{"compound": "vanadium selenide VSe", "space_group": "P6_3/mmc", "system": "+0.8% strain applied along the [1-100] axis", "method": "DFT-r2SCAN", "remark": "not the ground state", "unit cell dimension a [Å]": 3.809, "c lattice constant [Å]": 6.187, "D_calc [g/cc]": 5.579, "mean NN distance [Å]": 2.681, "shortest Se nearest-neighbour distance [Å]": 2.681, "longest Se–X distance (X = first-shell neighbor) [Å]": 2.689, "experiment": "unstrained VSe (P63/mmc): a = 3.66, c = 5.988 Å (powder)"}
{"compound": "Pd-Au-Sn compound Pd9AuSn2", "space_group": "P4/mmm", "method": "DFT-PBEsol", "unit cell dimension a [Å]": 3.976, "c lattice constant [Å]": 11.77, "D_calc [g/cc]": 12.43, "mean NN distance [Å]": 2.778}
{"compound": "copper mercury aluminum sulfide Cu2HgAl2S5", "space_group": "P1", "system": "37% unlike-species pairs, Cm ordering", "method": "DFT-PBEsol", "unit cell dimension a [Å]": 3.809, "lattice parameter b [Å]": 5.375, "c lattice constant [Å]": 10.18, "D_calc [g/cc]": 4.545, "mean NN distance [Å]": 2.241}
{"compound": "barium copper silver oxide Ba2CuAg3O4", "space_group": "C2/m", "system": "-1.2% isotropic strain within the (001) plane", "method": "DFT-r2SCAN", "unit cell dimension a [Å]": 11.77, "lattice parameter b [Å]": 5.857, "c lattice constant [Å]": 5.756, "D_calc [g/cc]": 6.757, "mean NN distance [Å]": 2.091, "shortest Ba nearest-neighbour distance [Å]": 2.536}
{"compound": "vanadium germanide V5Ge3", "space_group": "P6_3/mcm", "system": "-3% isotropic strain within the (0001) plane", "method": "DFT-r2SCAN", "unit cell dimension a [Å]": 7.045, "c lattice constant [Å]": 4.994, "D_calc [g/cc]": 7.312, "mean NN distance [Å]": 2.439, "shortest Ge nearest-neighbour distance [Å]": 2.420, "longest Ge–X distance (X = first-shell neighbor) [Å]": 2.920, "experiment": "unstrained V5Ge3 (D8_8 type, P63/mcm): a = 7.262, c = 4.953 Å (hot-pressed specimen with 38 at-% Ge, X-ray diffraction)"}
{"compound": "Ti-Bi compound Ti2Bi", "space_group": "I4/mmm", "system": "4 GPa", "method": "DFT-r2SCAN", "unit cell dimension a [Å]": 4.047, "c lattice constant [Å]": 14.35, "D_calc [g/cc]": 8.615, "mean NN distance [Å]": 2.849, "shortest Ti nearest-neighbour distance [Å]": 2.843, "longest Ti–X distance (X = first-shell neighbor) [Å]": 3.009}
{"compound": "lanthanum scandium ruthenium oxide LaScRu2O6", "space_group": "R3", "method": "DFT-r2SCAN", "unit cell dimension a [Å]": 5.373, "c lattice constant [Å]": 14.70, "D_calc [g/cc]": 6.535, "mean NN distance [Å]": 2.079}
{"compound": "Cr-Mn-Ni compound CrMn3Ni2", "space_group": "Amm2", "system": "+1.6% isotropic strain within the (001) plane", "method": "DFT-r2SCAN", "unit cell dimension a [Å]": 4.092, "lattice parameter b [Å]": 2.454, "c lattice constant [Å]": 12.80, "D_calc [g/cc]": 8.632, "mean NN distance [Å]": 2.435, "shortest Mn nearest-neighbour distance [Å]": 2.407}
{"compound": "Pd2CuSn", "space_group": "Fm-3m", "method": "DFT-r2SCAN", "unit cell dimension a [Å]": 6.275, "D_calc [g/cc]": 10.62, "mean NN distance [Å]": 2.717, "experiment": "Pd2CuSn (cabriite, Pmmm): density 10.73 g/cm³ (X-ray density)"}
{"compound": "Ru-Cu-Ag compound Ru4Cu3Ag2", "space_group": "Imm2", "method": "DFT-r2SCAN", "unit cell dimension a [Å]": 3.860, "lattice parameter b [Å]": 8.086, "c lattice constant [Å]": 7.914, "D_calc [g/cc]": 10.90, "mean NN distance [Å]": 2.588, "shortest Ag nearest-neighbour distance [Å]": 2.570}
{"compound": "Ba2RuZnO6", "space_group": "Fm-3m", "method": "DFT-r2SCAN", "remark": "not the ground state", "unit cell dimension a [Å]": 8.068, "D_calc [g/cc]": 6.794, "mean NN distance [Å]": 2.131}
{"compound": "HfZrTi2Nb4Ge4", "space_group": "Amm2", "system": "4 GPa", "method": "DFT-r2SCAN", "unit cell dimension a [Å]": 5.343, "lattice parameter b [Å]": 5.353, "c lattice constant [Å]": 14.51, "D_calc [g/cc]": 8.226, "mean NN distance [Å]": 2.673, "shortest Zr nearest-neighbour distance [Å]": 2.662}
{"compound": "Ba-Rh-Sn compound BaRh2Sn", "space_group": "P6_3/mmc", "method": "DFT-r2SCAN", "unit cell dimension a [Å]": 4.569, "c lattice constant [Å]": 11.20, "D_calc [g/cc]": 7.577, "mean NN distance [Å]": 2.791, "shortest Ba nearest-neighbour distance [Å]": 3.170, "longest Ba–X distance (X = first-shell neighbor) [Å]": 3.170}
{"compound": "Ga2SeS", "space_group": "R3m", "system": "+2% biaxial strain in the (0001) plane", "method": "r2SCAN+D3(BJ)", "unit cell dimension a [Å]": 3.740, "D_calc [g/cc]": 4.405, "mean NN distance [Å]": 2.410, "shortest S nearest-neighbour distance [Å]": 2.378, "longest S–X distance (X = first-shell neighbor) [Å]": 2.378}
{"compound": "PdS2O5", "space_group": "C2/c", "system": "+1.2% isotropic strain within the (010) plane", "method": "rev-vdW-DF2", "unit cell dimension a [Å]": 11.73, "lattice parameter b [Å]": 6.187, "c lattice constant [Å]": 6.459, "D_calc [g/cc]": 3.551, "mean NN distance [Å]": 1.604, "shortest S nearest-neighbour distance [Å]": 1.517}
{"compound": "C5H12Cl2N4OZn", "space_group": "P-1", "system": "at 1.5 GPa", "method": "r2SCAN+D3(BJ)", "unit cell dimension a [Å]": 7.069, "lattice parameter b [Å]": 7.830, "c lattice constant [Å]": 8.724, "D_calc [g/cc]": 1.985, "mean NN distance [Å]": 1.244, "shortest Zn nearest-neighbour distance [Å]": 1.952, "experiment": "C5H12Cl2N4OZn (P-1): a = 7.878, b = 7.895, c = 9.16 Å (single crystal, 100 K, single-crystal X-ray diffraction, on the paper's own axes)"}
{"compound": "monoclinic CaC2-III", "method": "DFT-HSE06", "unit cell dimension a [Å]": 7.215, "lattice parameter b [Å]": 3.838, "c lattice constant [Å]": 7.383, "D_calc [g/cc]": 2.178, "mean NN distance [Å]": 1.686, "conventional-cell β [°]": 107.1, "experiment": "a = 7.226, b = 3.853, c = 7.376 Å (X-ray powder diffraction refinement, on the paper's own axes), density 2.17 g/cm³ (III, X-ray density)"}
{"compound": "InSnBi", "space_group": "Pnma", "method": "DFT-r2SCAN", "unit cell dimension a [Å]": 9.673, "lattice parameter b [Å]": 3.271, "c lattice constant [Å]": 11.14, "D_calc [g/cc]": 8.336, "mean NN distance [Å]": 3.184}
{"compound": "Al-Zn compound Al5Zn", "space_group": "Pmma", "method": "DFT-r2SCAN", "unit cell dimension a [Å]": 8.823, "lattice parameter b [Å]": 2.798, "c lattice constant [Å]": 7.697, "D_calc [g/cc]": 3.501, "mean NN distance [Å]": 2.704}
{"compound": "La-Pd-Cu-Zn compound LaPdCuZn", "space_group": "R3m", "system": "-0.5% isotropic strain within the (0001) plane", "method": "DFT-r2SCAN", "unit cell dimension a [Å]": 4.337, "c lattice constant [Å]": 14.70, "D_calc [g/cc]": 7.787, "mean NN distance [Å]": 2.662, "shortest Pd nearest-neighbour distance [Å]": 2.578, "longest Pd–X distance (X = first-shell neighbor) [Å]": 3.128}
{"compound": "YGeTaO6", "space_group": "P312", "system": "-2% isotropic strain within the (0001) plane", "method": "DFT-r2SCAN", "unit cell dimension a [Å]": 5.002, "c lattice constant [Å]": 4.971, "D_calc [g/cc]": 6.761, "mean NN distance [Å]": 1.944, "shortest O nearest-neighbour distance [Å]": 1.890, "longest O–X distance (X = first-shell neighbor) [Å]": 1.977}
{"compound": "bixbyite In2O3", "space_group": "Ia-3", "system": "+0.75% biaxial strain in the (111) plane", "method": "DFT-r2SCAN", "unit cell dimension a [Å]": 10.21, "D_calc [g/cc]": 6.942, "mean NN distance [Å]": 2.147, "shortest In nearest-neighbour distance [Å]": 2.133, "longest In–X distance (X = first-shell neighbor) [Å]": 2.244, "lattice strain perpendicular to the (111) planes [%]": -0.731, "experiment": "unstrained In2O3 (D5_3, Ia-3): density 7.179 g/cm³; unstrained In2O3 (cubic bixbyite, Ia-3): a = 10.117 Å"}
{"compound": "K3AsP2", "space_group": "C2/c", "method": "DFT-PBEsol", "unit cell dimension a [Å]": 9.643, "lattice parameter b [Å]": 9.718, "c lattice constant [Å]": 8.846, "D_calc [g/cc]": 2.189, "mean NN distance [Å]": 2.731, "conventional-cell β [°]": 111.5}
{"compound": "C5H5NTe3", "space_group": "P-1", "method": "rVV10", "unit cell dimension a [Å]": 4.518, "lattice parameter b [Å]": 7.248, "c lattice constant [Å]": 13.59, "D_calc [g/cc]": 3.625, "mean NN distance [Å]": 1.408}